Computed values

crystal  symmetry  theory  volume per atom [A^3/atom]  experimental value
monoclinic Ba8IrO2  C2/m  r2SCAN+rVV10  48.3  -
tetragonal Fe3Ni  I4/mmm  r²SCAN  11.7  -
orthorhombic K2CmCl5  Pnma  r2SCAN+rVV10  26.5  -
monoclinic C3H6N2O4  P21/c  r2SCAN+rVV10  8.7  volume 9.26 Å³/atom (100 K, diffraction)